| compound | space group | system | experimental value | method | remark | result |
|---|---|---|---|---|---|---|
| ErSc3O6 | Ia-3 | - | - | r2SCAN | without LO-TO splitting | highest optical phonon frequency at Γ 659 1/cm |
| V₂GeC MAX phase | - | - | resistivity = 21 μΩ cm (295 K) | PBEsol | - | ρ(300 K) 23 μΩ-cm |
| SrZnGe2O6 | C2/m | - | - | HSE06 | - | volume 13 Å3/atom |
| MgPdSb | P63mc | - | - | r2SCAN | - | E_f -0.6 eV/atom |
| Cs₃SbS₄ | #217 | - | - | r2SCAN | - | mass density 3.55 g cm⁻³; signed distance to the hull of all other phases (positive above) 49 meV atom⁻¹; cohesive energy 3.12 eV/atom |
| Li₂PtSe₂ | #36 | - | - | r2SCAN+rVV10 | - | static relative permittivity 16 |
| Rb2KMoO3F3 | R3 | - | - | HSE06 | - | calculated band gap 5.5 eV |
| LiGeBr₃ | #62 | - | - | r2SCAN+rVV10 | - | frequency of the lowest-lying optic mode at the zone centre 42 1/cm; highest Γ-point phonon frequency including LO–TO splitting 278 1/cm; average frequency of the IR-active modes 94 1/cm |
| K2UO4 | I4/mmm | - | - | r2SCAN | - | net magnetic moment μ 0.0 μB/atom |
| LaOBr₃ | #4 | - | - | an independent-particle absorption spectrum (r2SCAN+rVV10, shifted to HSE06's gap) | - | optical birefringence at 589 nm 0.952; real refractive index (589 nm) 2.40; calculated blueshift of the optical absorption onset from the electronic band gap 0.43 eV |
| Tl5Se3 | R-3m | - | Tl5Se3 (Cr5B3 type, P4/n): density = 9.26 g/cm³ (diffraction) | PBEsol | - | mass density 8.94 g cm⁻³; total DOS at the Fermi energy 0.30 per eV per atom |
| CsAuCl₃ | #127 | - | - | r2SCAN+rVV10 | - | mass density 5.04 g cm⁻³; signed distance to the hull of all other phases (positive above) 7 meV atom⁻¹; cohesive energy 2.99 eV/atom; total DOS at the Fermi energy 0.10 per eV per atom |
| KIrB | #129 | wavelength: 633, thickness: 10 | - | PBEsol, from the optical spectrum | - | free-carrier plasma frequency ωp 3.27 eV |
| BaRuBH | #129 | - | - | phonons alone in PBEsol, at 300 K | - | electron mean free path at 300 K 3.4 nm |
| Cs2AgBiBr6 | Fm-3m | - | - | r2SCAN+rVV10 | - | mass density 4.97 g cm⁻³; signed distance to the hull of all other phases (positive above) -5 meV atom⁻¹; cohesive energy 2.92 eV/atom |
| RhBO3 | R-3c | - | - | r2SCAN | without LO-TO splitting | highest optical phonon frequency at Γ 1299 1/cm |
| LiSbTe2 | R-3m | temperature: 300 | - | self-consistent phonons (a learned potential corrected by PBEsol, on DFT's structure as the potential relaxed it when warm) | - | lowest static phonon frequency in the superlattice at 300 K (SCPH, PBEsol-corrected potential) 18 1/cm; static ω_min of the cell-doubling modes (SCPH, 300 K, PBEsol-corrected potential) 25 1/cm; static SCPH frequency of the lowest Γ-point optical mode at 300 K with a PBEsol-corrected potential 65 1/cm; static frequency of the lowest zone-center optical phonon, if polar, at 300 K (SCPH, PBEsol-corrected potential) 65 1/cm; σ^A(300 K) from SCPH with the geometry optimized by a PBEsol-corrected ML potential 0.37; V_atom (300 K, SCPH, PBEsol-corrected machine-learned force field) 27.94 Å3/atom |
| SrCaAs₂ | #189 | - | - | GW (G0W0 from r2SCAN) | - | calculated band gap 1.0 eV |
| RbPt₂ | #227 | - | - | r2SCAN | - | width of the hyperbolic energy window 0.00 eV; CIE 1976 a,b chroma 4; L* 83; CIELAB a* -3; b* component in CIE L*a*b* color space 2; lowest plasma energy ħω_p over all polarisations 4.80 eV |
| LiCdScO₃ | #44 | - | - | HSE06 | - | calculated band gap 3.9 eV |
| LiAlF₄ | #66 | gap: HSE06, wavelength: 589, thickness: 500 | - | r2SCAN with independent particles and HSE06's gap, where absorption reaches 1 per μm | - | photon energy at which the absorption coefficient reaches 1 μm⁻¹ 10.46 eV |
| Na₃SrAu | #63 | - | - | time-dependent LDA | - | TDDFT principal electron energy-loss peak position 5.9 eV |
| Cu₂HgBr₂ | #139 | - | - | HSE06+D3 | - | calculated smallest valence-to-conduction band separation at the same k-point 2.75 eV; mass density 6.68 g cm⁻³; signed distance to the hull of all other phases (positive above) 132 meV atom⁻¹ |
| AgI2 | C2/m | - | - | r2SCAN+rVV10 | - | E_f -0.1 eV/atom |